Computed values

crystal & space group & case & theory & remark & result & experiment \\
\hline
SrEuIr4Ge4 & Cmmm, No. 65 & - & DFT (PBEsol) & - & crystal density 11.84 g cm⁻³; average distance from each atom to its closest neighbor 2.608 Å; a-axis length 5.880 Å; lattice parameter b 10.54 Å; c 5.881 Å; ⟨dNN⟩ (Eu site, 16-fold coordination) 3.290 Å & - \\
ErGeS & P4/nmm, No. 129 & - & HSEsol & - & computed band gap Eg 0.0 eV & - \\
AuCuAl2O4 & P-6m2, No. 187 & - & DFT (PBEsol) & - & lowest zone-center optical phonon frequency (negative if imaginary) 71.62 1/cm; one-third of the trace of the high-frequency dielectric tensor 7.295; isotropic average of the lattice thermal conductivity tensor at 300 K 34.29 W/m·K; phonon thermal conductivity perpendicular to the c-axis at 300 K 39.85 W/m·K; c-axis lattice thermal conductivity at 300 K 23.17 W/m·K; mean κ_lat of the monoisotopic crystal at T = 300 K 34.52 W/m·K & - \\
Sc2GaN3 & Immm, No. 71 & - & HSEsol & - & computed smallest valence-to-conduction band gap at the same k-point 2.806 eV & - \\
Ga3Al2PSb4 & R3m, No. 160 & - & DFT (PBEsol) & without LO-TO splitting & highest Γ-point phonon frequency 340 1/cm & - \\
Mn4Al3GaGe4 & I4mm, No. 107 & - & PET-OMat-S (machine-learned potential) & - & mean atomic volume 15 Å³ per atom & - \\
Hf2TiN3 & I4/mmm, No. 139 & - & vdW-DF-cx & - & mean atomic volume 11 Å³ per atom & - \\
Ti2Ta2Ru & I4/mmm, No. 139 & at the lattice parameters of Ti2Mo2Ru & SCAN & - & density of states N(E) averaged over approximately EF ± 0.2 eV 1.011 states/eV per atom & - \\
ScSi & Pnma & - & DFT (PBEsol) & - & e-ph coupling constant 0.208; electron mean free path at 300 K 9.511 nm & - \\
Cs2TiF6 & Fm-3m, No. 225 & - & PET-MAD-S 1.6 (machine-learned potential) & - & mean atomic volume 20 Å³ per atom & Cs2TiF6 (P-3m1): volume 18.59 Å³/atom (295 K, diffraction) \\
HgCdZn2Se4 & Pmm2, No. 25 & - & DFT-LDA & - & Voigt–Reuss–Hill shear modulus 21.52 GPa; Hill-averaged Young's modulus 58.01 GPa; νH 0.348; polycrystalline longitudinal sound velocity 3.798 km/s; vt (polycrystal) 1.835 km/s; Debye characteristic temperature from elastic data 210.9 K & - \\
In3GaSe6 & R3 & - & DFT (PBEsol) & - & lowest zone-center optical phonon frequency (negative if imaginary) 45.47 1/cm & - \\